Computed values

Task: estimate the EAM (force field) result for Mg6Pt2Ag (P-3m1).
Answer: lowest optical phonon at the zone centre (negative if imaginary) 52.91 cm⁻¹

Task: estimate the r²SCAN+rVV10+SOC result for Ta4Nb3WIr2 (No. 38).
Answer: computed band gap 0.00 eV

Q: What does r²SCAN give for a La-for-Sr substitution in Sr2PdAg (No. 123) (1 in every 16 substituted)?
A: The density of states within about 0.4 eV of the Fermi level is 0.504 states/eV per atom.

Q: What does SCAN0 give for KNaLiAu3P2 (No. 160) (remark: doubtful: it includes the strain energy of another functional's geometry)?
A: The energy of mixing from KNa2Au3P2 and KLi2Au3P2 in the R-3m structure is 1.022 meV/atom.

Task: estimate the r²SCAN+D3(BJ)-ATM result for an atomically thin sheet of ordered W0.6Mo0.4SSe (No. 8) (N = 2 layers) (remark: doubtful).
Answer: ionization potential 5.25 eV

Q: What does r²SCAN give for a Ni-for-Pd substitution (12-fold site) in MnPd5Ga (No. 123) (1 in every 20 substituted)?
A: The density of states within about 0.4 eV of the Fermi level is 0.588 states/eV per atom, the spin polarisation near the Fermi level is -22.50 %, the net spin moment of the cell is 18.4 μB and the largest spin moment on one atom is 4.072 μB.

Task: estimate the r²SCAN result for a neutral Pd-on-Sb antisite defect in PdCu4Sb (No. 216) (periodic cell with 24 atoms).
Answer: mean outward shift of the defect site's first shell of neighbours -0.037 Å and largest shift of a host atom 0.044 Å

Task: estimate the r²SCAN result for HfZr2CN2 (No. 139).
Answer: lattice constant a 3.251 Å and lattice constant c 13.88 Å

Task: estimate the GGA-PBEsol result for AgCuAl2Se4 (No. 121).
Answer: elastic Debye temperature 251.1 K

Task: estimate the HSE06 result for the (11-20) Ru2CoAl3 surface (No. 164) (10.4 Å thick layer) (remark: doubtful: it includes the strain energy of another functional's geometry).
Answer: surface energy 1.97 J/m²

Q: What does PBEsol+D3 give for BaInSnH (P3m1) (remark: doubtful: it includes the strain energy of another functional's geometry)?
A: The energy of formation is -0.53 eV per atom.

Q: What does r²SCAN give for NiAu4Zn3 (No. 123)?
A: The volume is 15.1 Å³ per atom.

Q: What does r²SCAN give for HfPo (No. 194)?
A: The density of states within about 0.4 eV of the Fermi level is 0.390 states/eV per atom.

Q: What does PET-OMat-S (machine-learned potential) give for CoNi5 (No. 123)?
A: The elastic constant C44 is 130.0 GPa, the Poisson's ratio (Hill average) is 0.295, the longitudinal speed of sound in a polycrystal is 6.014 km/s, the transverse speed of sound in a polycrystal is 3.242 km/s and the elastic Debye temperature is 487.9 K.

Q: What does r²SCAN+D3(BJ) give for Zr2TiS4Se2 (No. 8)?
A: The hole mass (harmonic mean over directions) is 0.304 m_e, the shear modulus (Hill average) is 26.13 GPa, the Young's modulus (Hill average) is 63.71 GPa and the Poisson's ratio (Hill average) is 0.219.

Q: What does GGA-PBEsol give for Pt4Ag (No. 12)?
A: The density of states within about 0.4 eV of the Fermi level is 1.188 states/eV per atom, the shear modulus (Hill average) is 66.42 GPa, the Young's modulus (Hill average) is 182.8 GPa, the Poisson's ratio (Hill average) is 0.376, the longitudinal speed of sound in a polycrystal is 4.161 km/s and the transverse speed of sound in a polycrystal is 1.854 km/s.

Q: What does rVV10 give for As (No. 164)?
A: The volume is 26.2 Å³ per atom.
In the lab, As (R-3m) shows a volume of 21.33 Å³/atom (78 K, diffraction).

Task: estimate the r²SCAN+D3(BJ) result for Ni2CuTe4S2 (Cm).
Answer: volume 20.0 Å³ per atom

Q: What does r²SCAN+SOC give for MoAl12 (No. 204) (remark: doubtful)?
A: The density of states within about 0.4 eV of the Fermi level is 0.297 states/eV per atom.

Task: estimate the HSE06 result for a Ge-for-Ga substitution in Sr3Ir4Ga4 (No. 121) (1 in every 12 substituted).
Answer: density of states within about 0.4 eV of the Fermi level 0.442 states/eV per atom

Task: estimate the r²SCAN result for an As-for-P substitution in Y4PSe2S (No. 10) (1 in every 4 substituted).
Answer: substitution energy 0.35 eV

Task: estimate the vdW-DF-cx result for the (10-11) surface of Al (R-3m) (12.2 Å film) (remark: doubtful: it includes the strain energy of another functional's geometry).
Answer: surface energy 1.10 J/m²
When Al (Fm-3m) is measured, the mean surface energy is 1.08 J/m² (at the melting point).

Task: estimate the r²SCAN0 result for In2CdGeSe4 (No. 121) (remark: doubtful).
Answer: computed band gap 1.26 eV

Task: estimate the MS0 result for Al substituting for Zn in CdHgZn2Te4 (Pmm2) (1 in 8) (remark: doubtful: it includes the strain energy of another functional's geometry).
Answer: substitution energy 0.51 eV

Q: What does r²SCAN give for the neutral Y vacancy in a sheet of Y2GeCl2 (periodic cell with 45 atoms)?
A: The height between the outermost atoms is 6.598 Å, the mean outward shift of the defect site's first shell of neighbours is 0.133 Å and the largest shift of a host atom is 0.459 Å.

Q: What does GGA-PBEsol give for a (010) slab of IrRhAl4 (slab thickness of about 7 Å, indexed in the ordered cell, Al atoms nearest the surface replaced with Pt)?
A: The mean distance to the nearest neighbour is 2.492 Å, the height between the outermost atoms is 5.262 Å and the distance from a replaced site to the nearest atom of the rest of the film is 2.462 Å.

Task: estimate the GGA-PBEsol result for the (100) surface of Ir8Cu (I4/mmm) (4.0 Å film).
Answer: density of states within about 0.2 eV of the Fermi level 1.311 states/eV per atom

Task: estimate the GGA-PBEsol result for Ca3Ga2Ge2 (Immm).
Answer: bulk modulus 52 GPa

Task: estimate the vdW-DF2 result for the (110) Ti4FeRh surface (No. 123) (8.5 Å thick layer).
Answer: density of states within about 0.2 eV of the Fermi level 1.114 states/eV per atom

Task: estimate the PET-OMat-S (machine-learned potential) result for Li2CuTaTe4 (No. 111).
Answer: elastic constant C44 5.21 GPa, highest zone-centre vibration of the computed cell 339.4 cm⁻¹, Poisson's ratio (Hill average) 0.255, longitudinal speed of sound in a polycrystal 1.976 km/s, transverse speed of sound in a polycrystal 1.134 km/s and elastic Debye temperature 117.3 K

Q: What does r²SCAN+rVV10 give for an atomically thin sheet of ordered Hf0.6Zr0.4S0.4Se1.6 (No. 8) (N = 2 layers)?
A: The electron affinity is 5.13 eV.

Task: estimate the r²SCAN result for perovskite Ti3AlC.
Answer: volume 14.5 Å³ per atom